First-principles data

TiSiN$_2$O (space group P2$_1$) by HSE06 hybrid DFT → theoretical band gap 3.76 eV
RuCo3Si4 (space group R3), -1% biaxial strain in the (0001) plane by DFT (PBEsol) → theoretical band gap 0.00 eV
Sn4S2SeTe (space group Pm) by rev-vdW-DF2 → theoretical band gap 0.45 eV
TiZrHf$_2$O$_8$ (space group C2/m) by r²SCAN+rVV10 → theoretical band gap 2.18 eV
ordered GaP$_{0.5}$As$_{0.5}$ (space group Pmn2$_1$) by HSE06@PBE → theoretical band gap 1.96 eV [measured: GaP0.5As0.5 (alloy, F-43m): band gap 2.0 eV (300 K)]
lead(II) titanate (PbTiO$_3$) (space group Amm2), -1% biaxial strain in the (001) plane by PBE0 → theoretical band gap 4.05 eV
SnC$_2$O$_6$ (space group C222) by HSE06@PBE → theoretical band gap 4.28 eV
ordered Hf$_{0.75}$Zr$_{0.25}$O$_2$ (space group I$\bar{4}$2m) by DFT (PBE) → theoretical band gap 4.44 eV
InFeO3 (space group R-3c) by RPBE → theoretical band gap 0.00 eV
TiMo2SnS8 (space group C2/m), +1.6% biaxial strain in the (001) plane by r2SCAN meta-GGA → theoretical band gap 0.00 eV
AlIn$_6$P$_3$Sb$_4$ (space group R3m), at 1.5 GPa by HSE03 → theoretical band gap 0.00 eV
wurtzite zinc monosulfide (space group P6$_3$mc), started as wurtzite by HSE06 hybrid DFT → theoretical band gap 3.30 eV [measured: band gap 3.91 eV (2H, 2 K, gap at Gamma)]
WMoS2Se2 (space group P3m1), +0.5% biaxial strain in the (0001) plane by HSE06@PBE → theoretical band gap 1.15 eV [measured: WMoS2Se2 (alloy, P63/mmc): optical gap 1.74 eV (nanostructure, UV-Vis absorbance)]
HfTiO4 (space group Pc), -1.6% biaxial strain in the (001) plane by HSE06 hybrid DFT → theoretical band gap 4.70 eV [measured: HfTiO4 (orthorhombic, Pbcn): optical gap 3.42 eV (nanostructure, nanocrystalline sputtered film, allowed indirect transition, optical transmission)]
Ga$_2$CrSc (space group P4/mmm) by DFT (PBEsol) (remark: not the ground state) → theoretical band gap 0.00 eV
B$_6$AlSb$_7$ (space group Cm), +2.4% uniaxial strain along [100] by DFT-LDA (remark: doubtful: the gap is so narrow that the bands may be crossed or inverted) → theoretical band gap 0.13 eV
ordered Ga$_{0.625}$Al$_{0.375}$Te (space group P3m1) by HSE06@PBE → theoretical band gap 0.82 eV
Bi$_2$Au$_2$PNCl$_2$ (space group R3m), at 1.5 GPa by DFT-LDA → theoretical band gap 0.00 eV
LuAl3O6 (space group R3) by optB88-vdW → theoretical band gap 5.08 eV
Al$_2$NCl, free-standing 2D crystal by DFT (PBE) → theoretical band gap 2.48 eV
K$_6$Si$_2$O$_7$ (space group P2$_1$/c), +1.6% uniaxial strain along [010] by r2SCAN meta-GGA → theoretical band gap 4.25 eV
ordered Mg$_{0.75}$Zn$_{0.25}$O (space group R$\bar{3}$m) by r2SCAN meta-GGA → theoretical band gap 4.11 eV
yttrium orthoniobate (YNbO$_4$) (space group P2$_1$), at 1.5 GPa by r2SCAN meta-GGA → theoretical band gap 2.96 eV [measured: YNbO4 (C2/c) at ambient pressure: band gap 4.1 eV]
Zr2SSe2Te, sheet, -1% biaxial strain in its plane by DFT (PBE) → theoretical band gap 0.00 eV